DFT results

With r2SCAN meta-GGA, we obtain for Zn$_{7}$S$_{4}$Se$_{3}$ (space group R3m) a mean electron effective mass of 0.17 m_e.

Calculations on Zn$_{2}$SSe (space group P-4m2) (-1.5% uniaxial strain along [100]) with GW (G0W0 from PBE) yield a calculated band gap of 2.6 eV.

Calculations on SnSiO$_{4}$ (space group Cmmm) (+0.5% biaxial strain in the (010) plane) with HSE06@PBE yield a calculated smallest direct gap of 3.900 eV.

With DFT-LDA, we obtain for Mg$_{2}$PBr (space group R3m) (remark: without LO-TO splitting) a highest zone-center phonon frequency of 403 cm-1.

With SevenNet-0 (machine-learned potential), we obtain for LaVO$_{3}$ (space group Pnma) (-0.5% biaxial strain in the (001) plane) an energy relative to the unstrained cell of 0.315 meV/atom and a mean in-plane stress, positive in tension of -0.762 GPa.

Calculations on gamma-Nb4N3 (space group I4/mmm) (+1% biaxial strain in the (001) plane) with DFT-LDA yield a density of states within about 0.2 eV of the Fermi level of 0.412 states/eV per atom.

Calculations on Ga$_{2}$AsSb (space group P3m1) with PBE+D3(BJ) yield a calculated band gap of 0.0 eV. Measurements on GaAs0.5Sb0.5 (alloy, F-43m) find a band gap of 0.81 eV.

With r2SCAN+rVV10, we obtain for rock-salt YSe (space group Fm-3m) (-1% biaxial strain in the (001) plane) a volume of 23 Å³/atom. Measurements on unstrained YSe (Fm-3m) find a volume of 23.76 Å³/atom (diffraction).

Calculations on Ba3RuNiO7 (space group I4mm) with PBE+U yield a volume of 15 Å³/atom.

Calculations on Ca2TiSnO6 (space group P4/mmm) with DFT (PBE) (remark: without LO-TO splitting) yield a highest zone-center phonon frequency of 768 cm-1.

Calculations on hcp Mg (at 4 GPa) with DFT (PBE) (remark: without LO-TO splitting) yield a highest zone-center phonon frequency of 274 cm-1. When Mg (hcp, P63/mmc) at ambient pressure is measured, the highest zone-centre phonon is 7.23 THz (290 K, Γ3+ mode, from force-constant fit to measured phonon data).

Calculations on IrMn$_{3}$N (space group Pm-3m) with DFT (PBEsol) (remark: doubtful) yield a density of 12.01 g/cm³, a mean distance to the nearest neighbour of 2.012 Å, a lattice constant a of 3.715 Å and a mean distance from the Mn site to its 2 nearest neighbours of 1.858 Å. Measurements on it find a = 3.913 Å (diffraction).

Calculations on KCaCO$_{3}$F (space group P-6m2) (-1.2% biaxial strain in the (0001) plane) with DFT (PBEsol) yield a strain normal to the (0001) plane of 0.611 %.

Calculations on MgZnO$_{2}$ (space group R-3m) with DFT-LDA yield a mean electronic relative permittivity of 4.163, a long-wavelength refractive index (mean over directions) of 2.040 and a birefringence (extraordinary less ordinary index) of -0.038.

Calculations on Pd$_{2}$PtCo$_{3}$O$_{6}$ (space group C2/m) (+1.5% biaxial strain in the (010) plane, other dimensions held) with DFT (PBEsol) yield a mean distance to the nearest neighbour of 1.928 Å, a shortest distance from Co to its first shell of neighbours of 1.894 Å and a longest distance from Co to its first shell of neighbours of 1.918 Å.

Calculations on Cr5Mn5Ni2O16 (space group Cm) with PBE+U yield a volume of 11 Å³/atom.

With HSE06 hybrid DFT, we obtain for Sc$_{4}$AlN$_{5}$ (space group C2/m) a calculated smallest direct gap of 2.441 eV.

With DFT-LDA, we obtain for WHfO$_{4}$ (space group Cmmm) (on the lattice of WTiO4) a calculated band gap of 0.0 eV.

Calculations on BiVTe$_{4}$ (space group P-6m2) with r2SCAN meta-GGA yield a net magnetic moment of 0.2 μB/atom.

Calculations on cubic SrTiO$_{3}$ (space group Pm-3m) (+2% uniaxial strain along [001]) with optB88-vdW yield a mean electron effective mass of 0.59 m_e. Experimentally, SrTiO3 (Pm-3m) has an electron mass of 1.8 mₑ (roughly, a density-of-states mass, at light doping, below 9 K, from the electronic specific heat, on Nb-doped single crystals).

Calculations on Li13Al5 (space group P-3m1) with DFT (PBEsol) yield a volume of 16 Å³/atom.

Calculations on an atomically thin sheet of GaSbSe$_{2}$Te (+3% biaxial strain in its plane) with DFT (PBEsol) (remark: without LO-TO splitting) yield a highest zone-center phonon frequency of 206 cm-1.

Calculations on a sheet of InTe (on the lattice of InSe) with DFT (PBEsol) yield an ionization energy of 5.0 eV.

Calculations on zinc-blende CdSe (-0.5% uniaxial strain along [110]) with PBE0 yield a calculated band gap of 2.0 eV. Measurements on unstrained CdSe (zincblende, F-43m) find a band gap of 1.7 eV (300 K).